Calculated properties

DFT (PBEsol) run on AuGa, (001) film, about 9 Å thick, with In for the outermost Ga (remark: doubtful) finished: vacuum work function = 4.21 eV
DFT (PBE) run on ordered Sc0.5In0.5N (P4/mmm), neutral V_N (next to 2 In and 4 Sc), 32 atoms/cell finished: mean outward NN displacement Δr around the defect = 0.041 angstrom, maximum displacement of a host atom from its unrelaxed position = 0.186 angstrom
DFT (PBEsol) run on C40 Si2Ta (0001) (P6_422), 4.4 Å thin film finished: DOS within ~0.2 eV of EF = 0.611 states/eV per atom
WC run on L21 Co2FeSi (110), 7.8 Å thin film finished: DOS within ~0.2 eV of EF = 0.621 states/eV per atom, degree of spin polarisation around EF = -17.76 %, highest spin magnetic moment among all atomic sites = 2.865 Bohr magnetons
DFT (PBEsol) run on C6LiNa5 (010) (Imm2), 12.1 Å thin film finished: E_surf = 0.41 J/m^2
DFT-LDA run on InAl3P2As2 (Pm), Sn substituting for P (next to 3 Al and 1 In), under +2.4% of biaxial strain in the (001) plane ({0001} on the underlying hexagonal axes), 1 in 8 (remark: doubtful) finished: total magnetic moment per cell = 0.000 Bohr magnetons, highest spin magnetic moment among all atomic sites = 0.000 Bohr magnetons
DFT (PBEsol) run on α-Ga2O3 (R-3c) finished: εs = 15.0; vs experimental value: Ga2O3 (alpha, corundum, R-3c): static permittivity = 18.01 (film, along c, 300 K, infrared ellipsometry with LST relation)
r2SCAN meta-GGA run on NaSn2 (C2/m) finished: DOS within ~0.4 eV of EF = 0.122 states/eV per atom
MACE-MPA-0 (machine-learned potential) run on NiPtV (Imm2) finished: cell volume per atom = 13.2 A^3/atom
DFT (PBE) run on B2NP (P3m1), (11-20) surface, 4.3 Å film finished: mean nearest-neighbour distance = 1.601 angstrom, film thickness t from the outermost nuclear positions = 3.540 angstrom, shortest interatomic contact = 1.438 angstrom
DFT (PBEsol) run on scheelite LuO4V (001), 11.0 Å thin film finished: ionization potential (IP) = 7.39 eV
DFT-LDA run on BiSbTe2Se (R3m), sheet, 2 layers (remark: doubtful) finished: ionization potential (IP) = 5.60 eV
PBE0@PBE run on hawleyite (CdS), (110)-oriented surface, 8.3 Å thin film finished: calculated minimum direct band gap = 3.336 eV; vs experimental value: bulk CdS (zincblende, F-43m): band gap = 2.4 eV (300 K, direct)
PBE+D3 run on ordered Mg0.5Zn0.5Se (R3m) finished: softest optical mode frequency at q = 0 (negative if unstable) = 56.44 cm^-1
DFT (PBE) run on ordered Sc0.5Al0.5N (P3m1) finished: cell parameter a = 3.340 angstrom, cell length c = 5.196 angstrom
DFT (PBEsol) run on Ge8Mo2NiTi (Pm) finished: cell volume per atom = 15.7 A^3/atom